Computed values

We ran PET-OMat-S (machine-learned potential) on tungsten hemiboride (space group No. 60) and found that its volume is 13.2 Å^3/atom. Measurements on W2B (I4/mcm) find a volume of 12.26 Å³/atom (diffraction).
When AgGaSeTe (space group No. 123) is calculated with PBE+D4, the volume is 22.2 Å^3/atom.